compound; space group; method; result; lab value
Yb3VO5; P4/ncc; r²SCAN+U; ΔEf -3.1 eV per atom; -
orthorhombic P2O5; No. 43; DFT (r2SCAN); average volume per atom 13 A^3/atom; volume 12.45 Å³/atom (diffraction)
trigonal CdAs2O6; No. 162; hybrid DFT (HSE06); computed direct band gap 4.72 eV; -
orthorhombic Os2SrO6; No. 38; DFT (r2SCAN); ΔEf -1.6 eV per atom; -
orthorhombic Mn2O3F; No. 38; r²SCAN+U; net magnetization 0.0 μB per atom; -
monoclinic Sc3Pt2Rb3S10; No. 8; hybrid DFT (HSE06); computed energy gap 1.7 eV; -
tetragonal AgKSe; No. 129; hybrid DFT (HSE06); net magnetization 0.0 μB per atom; -
orthorhombic Fe2SrKO3F3; No. 51; r²SCAN+U; "density 4.51 g/cc; energy relative to competing phases 79 meV/atom"; -
monoclinic CoLi2SiO4; No. 8; r²SCAN+U; net magnetization 0.0 μB per atom; -
cubic Nb7Sb; No. 229; DFT (PBE); ΔEf -0.1 eV per atom; -
cubic Al6Ga7U4; No. 229; DFT (PBE); ΔEf -0.2 eV per atom; -
tetragonal IrLaAsO; No. 129; DFT (r2SCAN); average volume per atom 18 A^3/atom; -